Calculated properties

* InSbS$_3$ (space group Cmc2$_1$), -2.4% strain applied along the [010] axis: LDA calculated smallest direct gap 1.109 eV
* ordered RbCaP0.5As0.5 (space group P4mm, no. 99): PBEsol+D3 calculated smallest direct gap 1.404 eV
* BN (space group F-43m), shear strain of +3% between the [110] and [001] directions: HSE06 calculated smallest direct gap 9.949 eV; vs expt.: BN (hexagonal layered, P63/mmc): smallest direct gap 6.36 eV (film, 300 K, photocurrent excitation spectroscopy)
* Mg$_2$BaSb$_2$O$_8$ (space group R-3), fixed BaMg$_2$As$_2$O$_8$ cell: GW (G0W0@HSE06) calculated smallest direct gap 5.203 eV
* LuLi$_2$O$_6$Br (space group R-3), at 8 GPa: HSE06 calculated smallest direct gap 3.983 eV
* Al$_2$SrS$_4$ (space group I422), biaxial ε$_∥$ = -1.6%, (110) plane: HSE06 calculated smallest direct gap 4.938 eV, strain energy E$_s$ 3.738 meV/atom, average of the two in-plane principal stresses (tension taken as positive) -1.616 GPa
* SrMoO4 (space group I41/amd): HSE06 calculated smallest direct gap 5.434 eV
* LaSi$_2$NbO$_8$ (space group I-4m2): HSE06 calculated smallest direct gap 3.892 eV
* NbAg$_3$S$_2$TeSe (space group Cm), biaxial ε$_∥$ = +2%, (001) plane: HISS calculated smallest direct gap 2.774 eV
* BaGeO$_3$ (space group R-3), biaxial ε$_∥$ = +0.5%, (11-20) plane: HISS calculated smallest direct gap 6.228 eV
* ordered In$_{0.5}$Ga$_{0.5}$N (space group R-3m), at 1.5 GPa: HSE06 calculated smallest direct gap 1.884 eV; vs expt.: In0.5Ga0.5N (alloy, wurtzite, P63mc): band gap 1.75 eV (film, 295 K, optical absorption)
* Mg$_2$RbBO$_3$Br$_2$ (space group R32): HSE06 calculated smallest direct gap 5.756 eV
* In$_8$NP$_7$ (space group P-4m2): HSE12 calculated smallest direct gap 0.953 eV
* ordered Mg$_{0.5}$Zn$_{0.5}$S$_{0.5}$Se$_{0.5}$ (space group Pmm2), biaxial ε$_∥$ = +2%, (001) plane: HSE12 calculated smallest direct gap 3.463 eV, strain energy E$_s$ 3.314 meV/atom, average of the two in-plane principal stresses (tension taken as positive) 1.282 GPa
* ordered ZnS$_{0.5}$Se$_{0.5}$ (space group R3m), biaxial ε$_∥$ = -1%, (0001) plane: optB88-vdW calculated smallest direct gap 1.411 eV
* half-Heusler IrTiAs, at 2 GPa: HSE06 calculated smallest direct gap 1.741 eV
* ordered Sn$_{0.75}$Ge$_{0.25}$Se (space group Cm), at 1.5 GPa: MS0 calculated smallest direct gap 0.744 eV
* NbLaO$_4$ (space group F-43m): HSE06 calculated smallest direct gap 5.968 eV; vs expt.: NbLaO4 (monoclinic fergusonite, C2/c): band gap 4.35 eV (powder, UV-vis diffuse reflectance)
* Sn$_2$ZnBeAs$_4$ (space group I-42m): r2SCAN calculated smallest direct gap 0.600 eV
* rhombohedral TiBaO$_3$, biaxial ε$_∥$ = -1.6%, (11-20) plane: HISS calculated smallest direct gap 4.713 eV; vs expt.: unstrained TiBaO3 (tetragonal, P4mm): smallest direct gap 3.05 eV (single crystal, 298 K, from k^2 extrapolation, optical absorption edge)
* sphalerite (ZnS): LDA calculated smallest direct gap 1.903 eV; vs expt.: band gap 3.6 eV (sphalerite, at Γ)
* Li$_6$OTe$_2$ (space group P-3m1): DD-RSH-CAM calculated smallest direct gap 2.839 eV
* SnPb$_3$MgS$_5$ (space group R3m): B3LYP calculated smallest direct gap 1.463 eV
* ordered InI$_{0.5}$Cl$_{0.5}$Br$_2$ (space group P1): r²SCANh+SOC calculated smallest direct gap 3.331 eV
* InCuZnMgS$_4$ (space group I-4), shear strain of +4.5% between the [001] and [110] directions: LDA calculated smallest direct gap 0.809 eV
* AgAuS (space group P21/m), -1% biaxial strain in the (100) plane: MN15-L calculated smallest direct gap 0.373 eV
* ordered Ga$_{0.8}$Al$_{0.2}$P$_{0.8}$As$_{0.2}$ (space group Imm2), biaxial ε$_∥$ = -0.8%, (010) plane: PBEsol calculated smallest direct gap 1.269 eV
* rock-salt GaN (space group Fm-3m), +1% uniaxial strain along [001]: HSE06 calculated smallest direct gap 3.965 eV; vs expt.: unstrained GaN (wurtzite, P63mc): band gap 3.51 eV (2 K)
* Sc$_2$S$_3$ (space group R-3), at 0.5 GPa: DD-RSH-CAM calculated smallest direct gap 3.253 eV; vs expt.: Sc2S3 (Fddd) at ambient pressure: band gap 2.53 eV (powder, diffuse reflection spectroscopy)
* CsBrF$_2$ (space group P6$_3$/mmc): HSE06 calculated smallest direct gap 4.907 eV, hole conductivity effective mass (directional harmonic mean) 3.733 m0, elastic constant C$_{11}$ 16.58 GPa, elastic constant C$_{12}$ 9.16 GPa, elastic constant C$_{13}$ 9.68 GPa, elastic constant C$_{33}$ 17.02 GPa
* RbCa2TaO5 (space group Immm): HSE06 calculated smallest direct gap 4.926 eV
* BiCd$_2$Ag$_3$O$_6$ (space group C2/m): HSE06 (remark: doubtful) calculated smallest direct gap 0.884 eV